LuCo2Sn in Fm-3m was studied in r2SCAN, where its volume equals 16.1 Å³/atom.

Ag2TaSbO6 in Imm2 was studied in r2SCAN, where its volume equals 13.9 Å³/atom.

Sr3Cu2Tc3O10 in P1 was studied in r2SCAN+U, where its volume equals 12.3 Å³/atom.

Within r2SCAN, Zn3WO5 in P1 is found to have a volume of 12.0 Å³/atom.

Within r2SCAN+rVV10, BiGaO3 in Pm is found to have a volume of 12.8 Å³/atom.

Within PBEsol, cubic GaV4S8 is found to have a volume of 16.5 Å³/atom. In the lab, it shows a volume of 17.34 Å³/atom (diffraction).

Within r2SCAN+rVV10, CuGaGeP3 in C2221 is found to have a volume of 18.8 Å³/atom.

Within r2SCAN, BiOF in I-4 is found to have a volume of 16.2 Å³/atom. In the lab, BiOF (P4/nmm) shows a volume of 14.57 Å³/atom (diffraction).